Computed values

| Crystal | Symmetry | System | Method | Result | expt. |
|---|---|---|---|---|---|
| ordered CaHg0.5Zn0.5S2 | I-42m | - | HSE06 hybrid DFT | calculated least direct gap 2.66 eV; calculated band gap with spin-orbit coupling 2.51 eV | - |
| HgGa4Sb4Te | R3m | - | r2SCAN meta-GGA | density 6.05 g/cm³; energy above competing phases 8 meV/atom; cohesive energy 2.65 eV/atom | - |
| In2MoO6 | P321 | - | HSE06 hybrid DFT | calculated band gap 3.39 eV | - |
| CaAu2Si(201) surface | Pnma | - | r2SCAN meta-GGA | surface energy 0.76 J/m2 | - |
| Y2Nb2C3 | R-3m | - | r2SCAN meta-GGA | volume 15.3 Å³/atom | - |
| Tl2Te3(20-1) surface | C2/c | - | r2SCAN+rVV10 | surface energy 0.37 J/m2 | - |
| YZrNi2 | Pmma | - | r2SCAN meta-GGA | shear modulus 25 GPa; Young's modulus 70 GPa | - |
| K3Zn2HF6 | I4/mmm | - | r2SCAN meta-GGA | elongation of the equilibrium shape 1; flatness of the equilibrium shape 1.52; share of the equilibrium shape on its main form of face 41 %; mean surface energy of the equilibrium shape 0.34 J/m²; formation energy of a 5 nm particle -2.446 eV per atom; sphericity of the equilibrium shape 0.876 | - |
| Ca2Pt6Ge | C2/m | interstitial H | r2SCAN meta-GGA | binding energy of one added H atom -0.02 eV; volume that one added H atom takes up 3.7 Å³; change of the cell's net moment with one H atom added 0.00 μB | - |
| Cs2AgNbSe4(001) surface | Fddd | - | r2SCAN+rVV10 | surface energy 0.18 J/m2 | - |
| In5Bi3 | I4/mcm | - | DFT-LDA | density 9.25 g/cm³; energy above competing phases 25 meV/atom; states at Fermi level 0.48 per eV per atom | - |
| scheelite-type KReO4 | - | - | TASK | calculated band gap 4.98 eV | - |
| liberite (Li2BeSiO4) | - | - | r2SCAN+rVV10 | volume 8.7 Å³/atom | volume 8.88 Å³/atom (diffraction) |
| Pd4Au3Al(114) surface | I4/mmm | - | RPBE | adsorption energy of whole O2 in RPBE -0.55 eV | - |
| Ca2Eu2In2N | I41/amd | neutral N vacancy | r2SCAN meta-GGA | change of the net moment by a vacancy 1.29 μB | - |
| Ag2Ga2Te3S | C2 | As on Te's site | the study of a defect (r2SCAN+rVV10, against HSE06's band edges) | defect's formation energy in mid-gap, under the growth that favours it 0.62 eV; defect's formation energy in mid-gap on its cheapest site, under the growth that favours it 0.53 eV | - |